DFT results

crystal  space group  system  theory  volume [Å3/atom]  observed
NaIF₂  P6₃/mmc  -  GGA-PBEsol  20.8  -
NbHf₃CN₃  P4/mmm  -  HISS  11.4  -
HfZr₃CN₃  Amm2  -  r2SCAN meta-GGA  12.2  -
Pd₃NiIr₄Si₄  I-42m  -  HSE06 hybrid DFT  13.7  -
HfZr2TiO8  P-42m  +0.5% biaxial strain in the (100) plane  r2SCAN meta-GGA  10.9  -
B5N3PAs  Imm2  -  GGA-PBEsol  8.3  -
Zn₅In  P4/mmm  -  GGA-PBEsol  16.1  -
ZnIn₂Ba₃  P4/mmm  -  AM05  34.7  -
Li2CaTiO4  I-42m  -  MACE-MPA-0 (machine-learned potential)  11.7  -
Ga₂ZnMgSr  I-4m2  pressure: 1 GPa  r2SCAN+D3(BJ)  21.0  -
InMg₂SbO₆  R3  -  PET-OMat-S (machine-learned potential)  11.6  -
ZnCu₂Cl₄  P-42m  -  r2SCAN meta-GGA  21.5  -
InK₂RbCl₄  P2/m  +1.5% isotropic strain within the (001) plane  GGA-PBEsol  32.0  -
ordered Zn₀.₇₅Cd₀.₂₅S  P-43m  -  PET-OMAD-S (machine-learned potential)  20.5  -
TiNa₂Rb₂Te₄  C222  -  PET-MAD-S 1.6+D3(BJ) (machine-learned potential)  38.6  -
AlGa₅P₄As₂  P3m1  -  MS-PBEl  21.7  -
In2Te  Cmcm  -  PET-OMAD-S (machine-learned potential)  29.1  -
CuAuBa₂  R3m  under uniaxial strain of +1.2% in the [1-100] direction  r2SCAN meta-GGA  38.5  -
KCsTe  R-3m  -  GGA-PBEsol  50.3  -
AlWS₄  Cmmm  -  optPBE-vdW  19.5  -
As2Sb2S3Se3  R3m  -  r2SCAN+D3(BJ)  23.6  -
MgAg2Cu  I4/mmm  +2.4% biaxial strain in the (110) plane  PET-OMAD-S (machine-learned potential)  16.1  -
TaWGeSi₃  Cm  -  PET-OMAD-S (machine-learned potential)  14.2  -
MgPd₂Pt₂  Immm  -  HSE06 hybrid DFT  15.2  -
ZnPd₃Ca₂  R-3m  -  DFT-LDA  17.6  -
Al₃In₄Sb₃As₄  R3m  -  r2SCAN meta-GGA  28.7  -
GaTlF6  R-3  -  TPSSh  14.2  -
magnesium acetylide  P4₂/mnm  -0.5% isotropic strain within the (001) plane  r2SCAN meta-GGA  12.7  -
dicopper tin trisulfide  Imm2  pressure: 12 GPa  HSE06 hybrid DFT  17.9  Cu2SnS3 (Cc) at ambient pressure: volume = 20.11 Å³/atom (diffraction)
Mg₃Ca₅Si₄  P-43m  -  PET-OMAD-S (machine-learned potential)  26.2  -
AlCa₃N₃  P4/mmm  under uniaxial strain of +1% in the [001] direction  r2SCAN meta-GGA  16.3  -
La3GaO  Pm-3m  -  r2SCAN meta-GGA  25.1  -